compound	space group	system	theory	remark	result	observed
BeTlBr3	C2/m	(001)-oriented surface, 10.8 Å thin film	HSE06	-	theoretical lowest direct band-gap energy E_dir 4.875 eV	-
YAlGe	I4/mmm	neutral point defect V_Y, vs. pure elements, 30 atoms/cell	HSE06	doubtful: it includes the strain energy of another functional's geometry	formation enthalpy 3.04 eV	-
NiCO5	P1	-	HSE06	doubtful: it includes the strain energy of another functional's geometry	ΔH_f -0.85 eV/atom	-
La4SbN2	Cmcm	point defect Pr_La (4-fold site), doped with 12.5% praseodymium	PBEsol	-	density of states within about 0.4 eV of the Fermi energy 0.960 states/eV per atom; spin polarization near the Fermi level 35.19 %; total spin magnetic moment of the cell 2.486 μB; max. atomic spin moment m_s 2.028 μB	-
InAlPSb	Cc	(010)-oriented surface, 17.0 Å thin film	HSE06	-	nearest-neighbor distance averaged over all atoms 2.491 Å; film thickness t from the outermost nuclear positions 15.72 Å; shortest interatomic distance d_min 2.338 Å	-
TlSnGaF6	P3	Sb substituting for Sn, 1 in 6	r2SCAN	-	total spin magnetic moment of the cell 1 μB; max. atomic spin moment m_s 0.235 μB	-
Ba8Sb4OH2	I4/mmm	neutral point defect V_Ba (next to 4 H), vs. pure elements, 30 atoms/cell	LAK	doubtful: it includes the strain energy of another functional's geometry	formation enthalpy 3.35 eV	-
Pb4SnS5	C2/m	neutral point defect V_S (site 3 of 3), calculated in a cell of 30 atoms	HISS	-	theoretical largest spacing between adjacent energy levels near the Fermi level 0.457 eV; theoretical ε(lowest unoccupied) − ε(highest occupied) 0.457 eV	undoped Pb0.8Sn0.2S (alloy, Pnma): band gap = 1.22 eV (295 K, diffuse reflectance)